Calculated properties

When C4H8N2O3 (P21) is calculated with rVV10 (remark: doubtful), the orientationally averaged effective hole mass (harmonic average) is 2.627 m₀. We ran hybrid DFT (HSE06) on AuScO$_{2}$ (R$\bar{3}$m, no. 166) and found that its C$_{13}$ is 107.9 GPa, its C$_{33}$ is 383.1 GPa, its C$_{44}$ is 21.53 GPa, its polycrystalline Poisson's ratio ν (Hill average) is 0.353, its longitudinal wave speed c$_{L}$ in a polycrystal is 5.080 km/s and its transverse elastic wave velocity in the polycrystal is 2.422 km/s. When La3Au3Bi2AsH3 (R3) is calculated with DFT (r2SCAN), the θ$_{D}$ from the mean sound velocity is 229.4 K. When ordered W$_{0.5}$Mo$_{0.5}$PAs (Cm, no. 8) (+0.75% biaxial strain in the (010) plane) is calculated with BLYP, the DOS within ~0.2 eV of E$_{F}$ is 0.177 states/eV per atom. When C6H6N2OS2 (P21) (at 0.5 GPa) is calculated with r2SCAN+D3(BJ) (remark: without LO-TO splitting), the highest-frequency Γ mode without LO–TO splitting is 3538 1/cm. We ran r2SCAN+rVV10 on orthorhombic SiP (remark: doubtful: it includes the strain energy of another functional's geometry) and found that its formation energy from the elements is -0.17 eV atom⁻¹. As measured, it has a formation enthalpy of -62 kJ/mol, or -0.321 eV/atom (298 K, relative to white phosphorus). When brannerite-type ZnV2O6 (C2/m) is calculated with DSH, the calculated smallest direct gap is 4.435 eV. Experiment gives ZnV2O6 (C2/m) a smallest direct gap of 2.6 eV (powder, diffuse reflectance). We ran DFT (r2SCAN) on NaLi$_{2}$CrO$_{4}$ (I$\bar{4}$2m, no. 121) and found that its cell parameter a is 4.950 Å, its lattice parameter c is 7.323 Å, its calculated density is 2.830 g cm⁻³, its average nearest-neighbor distance is 1.855 Å, its shortest Li nearest-neighbour distance is 1.971 Å and its d$_{max}$ from Li to its first coordination shell is 1.971 Å. When ordered HfAuAl$_{1.5}$Ga$_{0.5}$ (Fmmm, no. 69) is calculated with OFR2 (remark: doubtful: it includes the strain energy of another functional's geometry), the formation energy from the elements is -0.49 eV atom⁻¹. When ordered Mg$_{0.75}$Cd$_{0.25}$O (Pmmm, no. 47) is calculated with DD-r2SCANH, the calculated smallest direct gap is 5.619 eV. We ran PBEsol+SOC on Mn3Ga (P63/mmc) (at 6 GPa) (remark: not the ground state) and found that its DOS within ~0.2 eV of E$_{F}$ is 1.477 states/eV per atom, its maximum local spin moment is 0.976 μB and its maximum absolute local orbital moment is 0.003 μB. Experiment gives Mn3Ga (D0_22, I4/mmm) at ambient pressure an ordered moment of 3.29 μB (for Mn, 2b site, total magnitude, tilted 21 deg from c-axis, neutron diffraction). We ran DFT (r2SCAN) on Pt$_{10}$CoNi (P2/m, no. 10) (remark: not the ground state) and found that its average Co-site bond length (10 nearest neighbors) is 2.679 Å. When Fe$_{5}$BGe$_{2}$ (I4/mcm, no. 140) (on the lattice of Fe5BSi2) is calculated with DFT-PBEsol, the B$_{0}$ is 256 GPa. When MgIrRuFeC (Pmmm, no. 47) is calculated with DFT-PBEsol (remark: not the ground state), the B$_{0}$ is 214 GPa. We ran hybrid DFT (HSE06) on Bi$_{2}$CuAgO$_{4}$ (P$\bar{6}$m2, no. 187) and found that its formation energy from the elements is -0.76 eV atom⁻¹. When LiSc$_{2}$NbO$_{6}$ (P2$_{1}$/c, no. 14) is calculated with DFT (r2SCAN), the cell volume per atom is 11.0 Å^3/atom. When ScWMo$_{4}$ (C2/m, no. 12) (-1% uniaxial strain along [001]) is calculated with DFT-PBEsol, the DOS within ~0.2 eV of E$_{F}$ is 0.632 states/eV per atom, the total energy per atom referenced to zero strain is 1.706 meV atom⁻¹ and the uniaxial stress (tension positive) is -3.343 GPa. We ran PET-OMat-S (machine-learned potential) on Mn5PtNi2 (I4/mmm) and found that its lowest zone-center optical phonon frequency (negative if imaginary) is 113.5 1/cm. We ran B3LYP on CaC2 (I4/mmm) (+4.5% biaxial strain in the (001) plane) and found that its calculated energy band gap is 3.51 eV. When HfTa2NbC3 (R3m) is calculated with DFT-PBEsol, the DOS within ~0.2 eV of E$_{F}$ is 0.644 states/eV per atom. When WPS$_{5}$ (C2/c, no. 15) is calculated with PET-MAD-S 1.6 (machine-learned potential), the Voigt–Reuss–Hill shear modulus is 28.11 GPa, the E$_{Hill}$ is 70.90 GPa, the polycrystalline Poisson's ratio ν (Hill average) is 0.261, the longitudinal wave speed c$_{L}$ in a polycrystal is 4.582 km/s, the transverse elastic wave velocity in the polycrystal is 2.606 km/s and the θ$_{D}$ from the mean sound velocity is 310.2 K. We ran GLLB-SC on a sheet of ordered W$_{0.5}$Mo$_{0.5}$O$_{3}$ (-0.8% biaxial strain in its plane) and found that its calculated energy band gap is 2.91 eV. We ran rev-vdW-DF2 on SbSe (Imm2, no. 44) (-4.5% biaxial strain in the (010) plane, other dimensions held) and found that its DOS within ~0.2 eV of E$_{F}$ is 0.142 states/eV per atom, its total energy per atom referenced to zero strain is 55.12 meV atom⁻¹ and its mean in-plane stress σ$_{∥}$ (positive = tensile) is -7.616 GPa. We ran PET-OMAD-S (machine-learned potential) on Ti$_{3}$C$_{2}$As (P6$_{3}$/mmc, no. 194) (-3% biaxial strain in the (10-10) plane, other dimensions held) and found that its total energy per atom referenced to zero strain is 31.92 meV atom⁻¹ and its mean in-plane stress σ$_{∥}$ (positive = tensile) is -15.41 GPa.